Compound & Space group & System & Functional & Remark & Calculated band gap [eV] & observed \\
\hline
tetragonal Ag₂ZnSnS₄ (silver zinc tin sulfide) & P-42c & - & SOGGA11-X & - & 3.3 & - \\
monoclinic YbPt₅ & Cm & - & rVV10 & - & 0.0 & - \\
tetragonal Pb₂TiSiO₆ & P4/mmm & - & HSE & - & 2.0 & - \\
orthorhombic Cs₂PdO₂ & Immm & - & LAK & - & 1.2 & - \\
monoclinic Cu₂CdSiS₂Se₂ & C2 & - & mBJ & - & 1.4 & - \\
cubic NaBaHgBi & F-43m & +1% biaxial strain in the (111) plane & QSGW & - & 1.3 & - \\
tetragonal FeIr₄AgGa₂ & P4/mmm & - & r²SCAN & - & 0.0 & - \\
rhombohedral Co₅In₂Ni & R3m & +1% biaxial strain in the (10-10) plane & HSE & - & 0.0 & - \\
monoclinic W₂S₃Se & Cm & +2.4% biaxial strain in the (100) plane & HSE06@PBE & - & 1.1 & - \\
tetragonal RbCuCoTe₂ & I-4m2 & - & r²SCAN & - & 0.0 & - \\
monoclinic CsSnH & P2₁/m & - & r²SCAN0 & - & 1.7 & - \\
hexagonal SrPtO₃ & P6₃22 & on the lattice of CaPtO3 & HSE & - & 4.0 & - \\
monoclinic ScHf₅ & Cm & at 1 GPa & HSE & - & 0.0 & - \\
cubic Cs₂LiSbCl₆ & Fm-3m & - & r²SCANh & - & 3.8 & - \\
B8 barium monoxide & - & -2.4% biaxial strain in the (11-20) plane & GW (G₀W₀@PBEsol) & - & 3.7 & unstrained BaO (phase not stated): band gap 3.98 eV (2 K, direct, at X) \\
CoPtCu5 & R3m & +2.4% biaxial strain in the (0001) plane & HSEsol & - & 0.0 & - \\
tetragonal FePt₂Ni & P4/mmm & +6.75% shear strain between [110] and [001] & DFT-LDA & - & 0.0 & - \\
hexagonal HfFeAs & P-62m & - & HSE & not the ground state & 0.0 & - \\
Mg3Cu2In2 & R-3m & - & GGA-PBEsol & - & 0.0 & - \\
hexagonal MnIn₂Al₆ & P-62c & - & DFT-LDA & - & 0.0 & - \\
In4GaAlN6 & P3 & +1.5% shear strain between [11-20] and [1-100] & HSE06@PBE & - & 1.4 & - \\
tetragonal La₂HfO₂ & I4/mmm & - & HSE & - & 0.0 & - \\
monoclinic RhCu₅ & C2/m & - & GGA-PBEsol & - & 0.0 & - \\
tetragonal Sr₂Pd₃Sb₄ & P-4m2 & - & HSE & - & 0.0 & - \\
PdFeCl4 & I-4 & spins up-up-down-down & sX-LDA & - & 0.0 & - \\
trigonal Pd₂AuTe₆ & P-31m & - & HSE & - & 0.0 & - \\
monoclinic C₁₀H₄Br₄N₂ & Cc & at 6 GPa & DFT-LDA & - & 2.6 & - \\
rhombohedral Ta₃In₂Te₆ & R32 & - & HSE & - & 0.0 & - \\
montroydite (HgO) & Pnma & - & r²SCAN+rVV10 & - & 1.3 & band gap 1.9 eV (montroydite) \\
manganese aluminum boride MAB phase & Cmmm & +2% uniaxial strain along [001], other dimensions held & HSE & - & 0.0 & unstrained Mn2AlB2 (Cmmm): band gap 0 eV (metallic, no gap) \\
monoclinic NbFe₂Pd₈ & C2/m & - & HSE & - & 0.0 & - \\
LaRhPtSi2 & P4/nmm & - & HSE03 & - & 0.0 & - \\